Computed values

At the PBEsol, harmonic level, AgCa2YSe4 (I4/mmm) (element: Ag) shows a lowest zone-centre optic phonon wavenumber calculated with PBEsol (negative when imaginary) of -31 cm-1, a PBEsol maximum zone-center phonon frequency without the nonanalytic term of 222 cm-1, a lowest cell-doubling zone-boundary phonon frequency from PBEsol (imaginary frequencies given as negative) of -54 cm-1, a largest imaginary phonon frequency from PBEsol (shown as negative, 0 if none) of -54 cm-1 and an ω_max (PBEsol phonons) of 252 cm-1.
According to PBEsol, harmonic, KPtGa₂ (R3̄m) (element: K) has a lowest zone-centre optic phonon wavenumber calculated with PBEsol (negative when imaginary) of 70 cm-1, a PBEsol maximum zone-center phonon frequency without the nonanalytic term of 206 cm-1, a lowest cell-doubling zone-boundary phonon frequency from PBEsol (imaginary frequencies given as negative) of 23 cm-1, a largest imaginary phonon frequency from PBEsol (shown as negative, 0 if none) of 0 cm-1, an ω_max (PBEsol phonons) of 233 cm-1 and a ⟨ωph⟩ from PBEsol of 123 cm-1.
According to PBEsol, harmonic, RaBaHf₂O₆ (Fm3̄m) has a lowest zone-centre optic phonon wavenumber calculated with PBEsol (negative when imaginary) of 79 cm-1, a PBEsol maximum zone-center phonon frequency without the nonanalytic term of 793 cm-1, a lowest cell-doubling zone-boundary phonon frequency from PBEsol (imaginary frequencies given as negative) of 74 cm-1, a largest imaginary phonon frequency from PBEsol (shown as negative, 0 if none) of 0 cm-1, an ω_max (PBEsol phonons) of 793 cm-1 and a ⟨ωph⟩ from PBEsol of 271 cm-1.
According to PBEsol, harmonic, KTi₄C₂O₃ (P6₃/mmc) (element: K) has a lowest zone-centre optic phonon wavenumber calculated with PBEsol (negative when imaginary) of 46 cm-1, a PBEsol maximum zone-center phonon frequency without the nonanalytic term of 686 cm-1, a lowest cell-doubling zone-boundary phonon frequency from PBEsol (imaginary frequencies given as negative) of 27 cm-1, a largest imaginary phonon frequency from PBEsol (shown as negative, 0 if none) of 0 cm-1, an ω_max (PBEsol phonons) of 699 cm-1 and a ⟨ωph⟩ from PBEsol of 375 cm-1.
According to PBEsol, harmonic, Cs₂MnF₅ (P4/mmm) has a lowest zone-centre optic phonon wavenumber calculated with PBEsol (negative when imaginary) of 50 cm-1, a PBEsol maximum zone-center phonon frequency without the nonanalytic term of 547 cm-1, a lowest cell-doubling zone-boundary phonon frequency from PBEsol (imaginary frequencies given as negative) of 15 cm-1, a largest imaginary phonon frequency from PBEsol (shown as negative, 0 if none) of 0 cm-1, an ω_max (PBEsol phonons) of 592 cm-1 and a ⟨ωph⟩ from PBEsol of 208 cm-1.
At the PBEsol, harmonic level, Chevrel-phase AgMo₆Se₈ (element: Ag) shows a lowest zone-centre optic phonon wavenumber calculated with PBEsol (negative when imaginary) of 12 cm-1, a PBEsol maximum zone-center phonon frequency without the nonanalytic term of 320 cm-1, a lowest cell-doubling zone-boundary phonon frequency from PBEsol (imaginary frequencies given as negative) of -16 cm-1 and an ω_max (PBEsol phonons) of 323 cm-1.
At the PBEsol, harmonic level, rock salt lanthanum monotelluride shows a lowest zone-centre optic phonon wavenumber calculated with PBEsol (negative when imaginary) of 156 cm-1, a PBEsol maximum zone-center phonon frequency without the nonanalytic term of 156 cm-1, a lowest cell-doubling zone-boundary phonon frequency from PBEsol (imaginary frequencies given as negative) of 46 cm-1, a largest imaginary phonon frequency from PBEsol (shown as negative, 0 if none) of 0 cm-1, an ω_max (PBEsol phonons) of 156 cm-1 and a ⟨ωph⟩ from PBEsol of 102 cm-1.
At the PBEsol, harmonic level, Ca2TiGeO6 (I4/m) shows a lowest zone-centre optic phonon wavenumber calculated with PBEsol (negative when imaginary) of -102 cm-1, a PBEsol maximum zone-center phonon frequency without the nonanalytic term of 821 cm-1, a lowest cell-doubling zone-boundary phonon frequency from PBEsol (imaginary frequencies given as negative) of -91 cm-1, a largest imaginary phonon frequency from PBEsol (shown as negative, 0 if none) of -102 cm-1 and an ω_max (PBEsol phonons) of 821 cm-1.
According to PBEsol, harmonic, Cu₃Mg₄ZrO₁₂ (Im3̄) has a lowest zone-centre optic phonon wavenumber calculated with PBEsol (negative when imaginary) of -246 cm-1, a PBEsol maximum zone-center phonon frequency without the nonanalytic term of 632 cm-1, a lowest cell-doubling zone-boundary phonon frequency from PBEsol (imaginary frequencies given as negative) of -239 cm-1, a largest imaginary phonon frequency from PBEsol (shown as negative, 0 if none) of -246 cm-1 and an ω_max (PBEsol phonons) of 640 cm-1.
At the PBEsol, harmonic level, BaLa₂Mo₂O₃N₄ (I4/mmm) shows a lowest zone-centre optic phonon wavenumber calculated with PBEsol (negative when imaginary) of 73 cm-1, a PBEsol maximum zone-center phonon frequency without the nonanalytic term of 586 cm-1, a lowest cell-doubling zone-boundary phonon frequency from PBEsol (imaginary frequencies given as negative) of 16 cm-1, a largest imaginary phonon frequency from PBEsol (shown as negative, 0 if none) of 0 cm-1, an ω_max (PBEsol phonons) of 832 cm-1 and a ⟨ωph⟩ from PBEsol of 314 cm-1.
According to PBEsol, harmonic, bismuth orthoborate (R3m) has a lowest zone-centre optic phonon wavenumber calculated with PBEsol (negative when imaginary) of 77 cm-1, a PBEsol maximum zone-center phonon frequency without the nonanalytic term of 1208 cm-1, a lowest cell-doubling zone-boundary phonon frequency from PBEsol (imaginary frequencies given as negative) of -123 cm-1, a largest imaginary phonon frequency from PBEsol (shown as negative, 0 if none) of -123 cm-1 and an ω_max (PBEsol phonons) of 1339 cm-1.
At the PBEsol, harmonic level, Ba2MgS2F2 (I-4m2) shows a lowest zone-centre optic phonon wavenumber calculated with PBEsol (negative when imaginary) of 59 cm-1, a PBEsol maximum zone-center phonon frequency without the nonanalytic term of 383 cm-1, a lowest cell-doubling zone-boundary phonon frequency from PBEsol (imaginary frequencies given as negative) of 39 cm-1, a largest imaginary phonon frequency from PBEsol (shown as negative, 0 if none) of 0 cm-1, an ω_max (PBEsol phonons) of 392 cm-1 and a ⟨ωph⟩ from PBEsol of 178 cm-1.
According to PBEsol, harmonic, barium tungsten oxide (P4/nbm) has a lowest zone-centre optic phonon wavenumber calculated with PBEsol (negative when imaginary) of 50 cm-1, a PBEsol maximum zone-center phonon frequency without the nonanalytic term of 909 cm-1, a lowest cell-doubling zone-boundary phonon frequency from PBEsol (imaginary frequencies given as negative) of -25 cm-1, a largest imaginary phonon frequency from PBEsol (shown as negative, 0 if none) of -25 cm-1 and an ω_max (PBEsol phonons) of 912 cm-1. In experiments on BaWO4 (scheelite, I41/a), the highest zone-centre phonon is 926 cm⁻¹ (single crystal, 300 K, Raman scattering).
At the PBEsol, harmonic level, AgBiSnSe3 (P3m1) (element: Ag) shows a lowest zone-centre optic phonon wavenumber calculated with PBEsol (negative when imaginary) of 53 cm-1, a PBEsol maximum zone-center phonon frequency without the nonanalytic term of 166 cm-1, a lowest cell-doubling zone-boundary phonon frequency from PBEsol (imaginary frequencies given as negative) of 19 cm-1, a largest imaginary phonon frequency from PBEsol (shown as negative, 0 if none) of 0 cm-1, an ω_max (PBEsol phonons) of 166 cm-1 and a ⟨ωph⟩ from PBEsol of 92 cm-1.
According to PBEsol, harmonic, LiCd₂AlS₄ (I4̄2m) has a lowest zone-centre optic phonon wavenumber calculated with PBEsol (negative when imaginary) of 65 cm-1, a PBEsol maximum zone-center phonon frequency without the nonanalytic term of 430 cm-1, a lowest cell-doubling zone-boundary phonon frequency from PBEsol (imaginary frequencies given as negative) of 44 cm-1, a largest imaginary phonon frequency from PBEsol (shown as negative, 0 if none) of 0 cm-1, an ω_max (PBEsol phonons) of 461 cm-1 and a ⟨ωph⟩ from PBEsol of 227 cm-1.
At the PBEsol, harmonic level, Tl₂Cu₂HfTe₄ (P4₂/mcm) (element: Tl) shows a lowest zone-centre optic phonon wavenumber calculated with PBEsol (negative when imaginary) of 19 cm-1, a PBEsol maximum zone-center phonon frequency without the nonanalytic term of 205 cm-1, a lowest cell-doubling zone-boundary phonon frequency from PBEsol (imaginary frequencies given as negative) of 11 cm-1, a largest imaginary phonon frequency from PBEsol (shown as negative, 0 if none) of 0 cm-1, an ω_max (PBEsol phonons) of 205 cm-1 and a ⟨ωph⟩ from PBEsol of 94 cm-1.
According to PBEsol, harmonic, SrCaSi2N4 (I-4) has a lowest zone-centre optic phonon wavenumber calculated with PBEsol (negative when imaginary) of 152 cm-1, a PBEsol maximum zone-center phonon frequency without the nonanalytic term of 902 cm-1, a lowest cell-doubling zone-boundary phonon frequency from PBEsol (imaginary frequencies given as negative) of -49 cm-1, a largest imaginary phonon frequency from PBEsol (shown as negative, 0 if none) of -49 cm-1 and an ω_max (PBEsol phonons) of 985 cm-1.
At the PBEsol, harmonic level, KNi₂P₂ (I4/mmm) shows a lowest zone-centre optic phonon wavenumber calculated with PBEsol (negative when imaginary) of 114 cm-1, a PBEsol maximum zone-center phonon frequency without the nonanalytic term of 360 cm-1, a lowest cell-doubling zone-boundary phonon frequency from PBEsol (imaginary frequencies given as negative) of 49 cm-1, a largest imaginary phonon frequency from PBEsol (shown as negative, 0 if none) of 0 cm-1, an ω_max (PBEsol phonons) of 360 cm-1 and a ⟨ωph⟩ from PBEsol of 207 cm-1.
According to PBEsol, harmonic, PbHgF₄ (I4₁/amd) has a lowest zone-centre optic phonon wavenumber calculated with PBEsol (negative when imaginary) of 16 cm-1, a PBEsol maximum zone-center phonon frequency without the nonanalytic term of 339 cm-1, a lowest cell-doubling zone-boundary phonon frequency from PBEsol (imaginary frequencies given as negative) of -31 cm-1, a largest imaginary phonon frequency from PBEsol (shown as negative, 0 if none) of -31 cm-1 and an ω_max (PBEsol phonons) of 343 cm-1.
At the PBEsol, harmonic level, phosphoryl nitride (I4̄m2) shows a lowest zone-centre optic phonon wavenumber calculated with PBEsol (negative when imaginary) of 29 cm-1, a PBEsol maximum zone-center phonon frequency without the nonanalytic term of 1323 cm-1, a lowest cell-doubling zone-boundary phonon frequency from PBEsol (imaginary frequencies given as negative) of 66 cm-1, a largest imaginary phonon frequency from PBEsol (shown as negative, 0 if none) of 0 cm-1, an ω_max (PBEsol phonons) of 1464 cm-1 and a ⟨ωph⟩ from PBEsol of 596 cm-1.
According to PBEsol, harmonic, dilithium molybdate (C2) has a lowest zone-centre optic phonon wavenumber calculated with PBEsol (negative when imaginary) of 52 cm-1, a PBEsol maximum zone-center phonon frequency without the nonanalytic term of 961 cm-1, a lowest cell-doubling zone-boundary phonon frequency from PBEsol (imaginary frequencies given as negative) of 33 cm-1, a largest imaginary phonon frequency from PBEsol (shown as negative, 0 if none) of 0 cm-1, an ω_max (PBEsol phonons) of 1007 cm-1 and a ⟨ωph⟩ from PBEsol of 394 cm-1.
According to PBEsol, harmonic, SmSbTe (I4/mmm) has a lowest zone-centre optic phonon wavenumber calculated with PBEsol (negative when imaginary) of 43 cm-1, a PBEsol maximum zone-center phonon frequency without the nonanalytic term of 139 cm-1, a lowest cell-doubling zone-boundary phonon frequency from PBEsol (imaginary frequencies given as negative) of 30 cm-1, a largest imaginary phonon frequency from PBEsol (shown as negative, 0 if none) of 0 cm-1, an ω_max (PBEsol phonons) of 149 cm-1 and a ⟨ωph⟩ from PBEsol of 104 cm-1.
At the PBEsol, harmonic level, Th₂IrI₂ (R3̄m) shows a lowest zone-centre optic phonon wavenumber calculated with PBEsol (negative when imaginary) of 40 cm-1, a PBEsol maximum zone-center phonon frequency without the nonanalytic term of 154 cm-1, a lowest cell-doubling zone-boundary phonon frequency from PBEsol (imaginary frequencies given as negative) of 8 cm-1, a largest imaginary phonon frequency from PBEsol (shown as negative, 0 if none) of 0 cm-1, an ω_max (PBEsol phonons) of 161 cm-1 and a ⟨ωph⟩ from PBEsol of 90 cm-1.
According to PBEsol, harmonic, GeSb₂O₆ (P312) has a lowest zone-centre optic phonon wavenumber calculated with PBEsol (negative when imaginary) of 73 cm-1, a PBEsol maximum zone-center phonon frequency without the nonanalytic term of 647 cm-1, a lowest cell-doubling zone-boundary phonon frequency from PBEsol (imaginary frequencies given as negative) of -41 cm-1, a largest imaginary phonon frequency from PBEsol (shown as negative, 0 if none) of -41 cm-1 and an ω_max (PBEsol phonons) of 671 cm-1.
According to PBEsol, harmonic, CsWTc₂As₃ (P2₁/m) has a lowest zone-centre optic phonon wavenumber calculated with PBEsol (negative when imaginary) of 36 cm-1, a PBEsol maximum zone-center phonon frequency without the nonanalytic term of 307 cm-1, a lowest cell-doubling zone-boundary phonon frequency from PBEsol (imaginary frequencies given as negative) of 13 cm-1, a largest imaginary phonon frequency from PBEsol (shown as negative, 0 if none) of 0 cm-1, an ω_max (PBEsol phonons) of 310 cm-1 and a ⟨ωph⟩ from PBEsol of 160 cm-1.
At the PBEsol, harmonic level, Sr3Sc2O5Cl2 (I4/mmm) shows a lowest zone-centre optic phonon wavenumber calculated with PBEsol (negative when imaginary) of -34 cm-1, a PBEsol maximum zone-center phonon frequency without the nonanalytic term of 755 cm-1, a lowest cell-doubling zone-boundary phonon frequency from PBEsol (imaginary frequencies given as negative) of -81 cm-1, a largest imaginary phonon frequency from PBEsol (shown as negative, 0 if none) of -81 cm-1 and an ω_max (PBEsol phonons) of 805 cm-1.
According to PBEsol, harmonic, Th₂OsN₄ (I4/mmm) has a lowest zone-centre optic phonon wavenumber calculated with PBEsol (negative when imaginary) of 92 cm-1, a PBEsol maximum zone-center phonon frequency without the nonanalytic term of 660 cm-1, a lowest cell-doubling zone-boundary phonon frequency from PBEsol (imaginary frequencies given as negative) of 49 cm-1, a largest imaginary phonon frequency from PBEsol (shown as negative, 0 if none) of 0 cm-1, an ω_max (PBEsol phonons) of 820 cm-1 and a ⟨ωph⟩ from PBEsol of 329 cm-1.
According to PBEsol, harmonic, potassium tellurate(IV) (P31m) has a lowest zone-centre optic phonon wavenumber calculated with PBEsol (negative when imaginary) of 60 cm-1, a PBEsol maximum zone-center phonon frequency without the nonanalytic term of 701 cm-1, a lowest cell-doubling zone-boundary phonon frequency from PBEsol (imaginary frequencies given as negative) of 45 cm-1, a largest imaginary phonon frequency from PBEsol (shown as negative, 0 if none) of 0 cm-1, an ω_max (PBEsol phonons) of 722 cm-1 and a ⟨ωph⟩ from PBEsol of 237 cm-1.
According to PBEsol, harmonic, LuOBr (P4/nmm) has a lowest zone-centre optic phonon wavenumber calculated with PBEsol (negative when imaginary) of 60 cm-1, a PBEsol maximum zone-center phonon frequency without the nonanalytic term of 574 cm-1, a lowest cell-doubling zone-boundary phonon frequency from PBEsol (imaginary frequencies given as negative) of 13 cm-1, a largest imaginary phonon frequency from PBEsol (shown as negative, 0 if none) of 0 cm-1, an ω_max (PBEsol phonons) of 638 cm-1 and a ⟨ωph⟩ from PBEsol of 232 cm-1.
At the PBEsol, harmonic level, cadmium(II) hydroxide (P31m) shows a lowest zone-centre optic phonon wavenumber calculated with PBEsol (negative when imaginary) of 35 cm-1, a PBEsol maximum zone-center phonon frequency without the nonanalytic term of 3606 cm-1, a lowest cell-doubling zone-boundary phonon frequency from PBEsol (imaginary frequencies given as negative) of -34 cm-1, a largest imaginary phonon frequency from PBEsol (shown as negative, 0 if none) of -34 cm-1 and an ω_max (PBEsol phonons) of 3606 cm-1. Measurements on Cd(OH)2 (P-3m1) find a highest zone-centre phonon of 3607 cm⁻¹ (powder, infrared absorption).
At the PBEsol, harmonic level, Ni20Be3B6 (Fm-3m) (element: Be) shows a lowest zone-centre optic phonon wavenumber calculated with PBEsol (negative when imaginary) of 127 cm-1, a PBEsol maximum zone-center phonon frequency without the nonanalytic term of 607 cm-1, a lowest cell-doubling zone-boundary phonon frequency from PBEsol (imaginary frequencies given as negative) of 84 cm-1, a largest imaginary phonon frequency from PBEsol (shown as negative, 0 if none) of 0 cm-1, an ω_max (PBEsol phonons) of 609 cm-1 and a ⟨ωph⟩ from PBEsol of 297 cm-1.
According to PBEsol, harmonic, Tm₆AuSiN₂ (Fm3̄m) has a lowest zone-centre optic phonon wavenumber calculated with PBEsol (negative when imaginary) of -41 cm-1, a PBEsol maximum zone-center phonon frequency without the nonanalytic term of 494 cm-1, a lowest cell-doubling zone-boundary phonon frequency from PBEsol (imaginary frequencies given as negative) of -38 cm-1, a largest imaginary phonon frequency from PBEsol (shown as negative, 0 if none) of -41 cm-1 and an ω_max (PBEsol phonons) of 519 cm-1.